Crystal; Space group; System; Functional; Remark; Result; observed
Cd2Hg2ZnS5; I-4m2; -; PBEsol; -; "elastic constant C13 57.05 GPa; elastic constant C33 79.99 GPa; elastic constant C44 27.39 GPa; Poisson's ratio (Hill average) 0.365; longitudinal speed of sound in a polycrystal 3.874 km/s; transverse speed of sound in a polycrystal 1.788 km/s"; -
Ag2YInI6; R3; -; PBEsol; -; "mean electronic relative permittivity 6.488; long-wavelength refractive index (mean over directions) 2.547"; -
Zr2Pt2GaSb; I-42d; P = 1 GPa; HSE06; -; volume 20 Å³/atom; -
Cd3Hg2S5; R3m; -; DSH; -; calculated band gap 1.4 eV; -
Ta6CSb; R-3; -; MACE-MPA-0 (machine-learned potential); -; "elastic constant C11 232.2 GPa; elastic constant C12 159.1 GPa; elastic constant C13 152.1 GPa; elastic constant C33 270.6 GPa; elastic constant C44 15.42 GPa"; -
alpha-TiPt; -; +1.5% strain applied along the [001] axis; HSE06; -; calculated band gap 0.0 eV; -
NaLiZnSiSe4; Pc; -; LDA; doubtful: it includes the strain energy of another functional's geometry; formation energy -0.8 eV/atom; -
KNa2H3F6; C2/m; -; PBEsol; -; "mean electronic relative permittivity 1.742; long-wavelength refractive index (mean over directions) 1.320"; -
AuCd-type MoPt; -; -; PBEsol+SOC; -; calculated band gap 0.0 eV; -
Li2PtIn; F-43m; -; HSE12; -; calculated band gap 0.0 eV; -
SrNa2SiTe4; I222; at the lattice parameters of SrAg2SiTe4; PBEsol; -; lowest optical phonon at the zone centre (negative if imaginary) -36.94 cm⁻¹; -
TaWNb2P4; Fmm2; -; vdW-DF2; -; density of states within about 0.2 eV of the Fermi level 0.349 states/eV per atom; -
beta-tungsten diphosphide; -; under biaxial strain of -1% in the (100) plane; r2SCAN; -; "lattice constant a 3.203 Å; lattice constant b 11.06 Å; lattice constant c 4.941 Å; density 9.326 g/cm³; mean distance to the nearest neighbour 2.256 Å; shortest distance from P to its first shell of neighbours 2.145 Å"; "WP2 (orthorhombic Cmc2_1, Cmc21): a = 3.164, c = 4.98 Å (powder X-ray diffraction, on the paper's own axes); unstrained WP2 (MoP2 type, Cmc21): density = 9.17 g/cm³"
γ'-MoC; P63/mmc; at 12 GPa; WC; -; density of states within about 0.2 eV of the Fermi level 0.345 states/eV per atom; -
KZnHgAlS4; C2; -; PBEsol; -; "hole mass (harmonic mean over directions) 1.507 m_e; highest zone-centre vibration of the computed cell 453.6 cm⁻¹"; -
KSnS3; P-1; -3% biaxial strain in the (001) plane; PBEsol; -; calculated band gap 1.3 eV; -
ordered GeS1.25Se0.75; Pm; at the lattice parameters of Pt4S5Se3; rVV10; without LO-TO splitting; highest zone-center phonon 303 cm-1; -
SrGaSn3; I4mm; -; rev-vdW-DF2; doubtful: this method may have relaxed the cell to another structure than the given one; formation energy -0.3 eV/atom; -
GaAl2N3; Immm; under biaxial strain of -0.75% in the (010) plane; PBEsol; -; volume 9 Å³/atom; -
TiSnS2Se2; P-3m1; -; HSE06+D3(BJ); -; formation energy -0.9 eV/atom; -
MgS (magnesium sulfide); P63mc; -; r2SCAN; -; "density 2.062 g/cm³; mean distance to the nearest neighbour 2.451 Å; lattice constant a 4.009 Å; lattice constant c 26.08 Å; mean distance from the Mg site to its 4 nearest neighbours 2.452 Å"; MgS (cubic, Fm-3m): density = 2.68 g/cm³ (298 K)
NbTa2; Fd-3m; -; PET-MAD-S 1.6 (machine-learned potential); -; "longitudinal speed of sound in a polycrystal 4.126 km/s; transverse speed of sound in a polycrystal 2.045 km/s; elastic Debye temperature 256.7 K"; -
SrInAlTeSe3; Aem2; -; PET-OMAD-S (machine-learned potential); -; formation energy -1.0 eV/atom; -
Cu2ZnSnS4; I-4; +2% uniaxial strain along [001]; r2SCAN; -; "energy relative to the unstrained cell 1.349 meV/atom; uniaxial stress, positive in tension 1.118 GPa"; -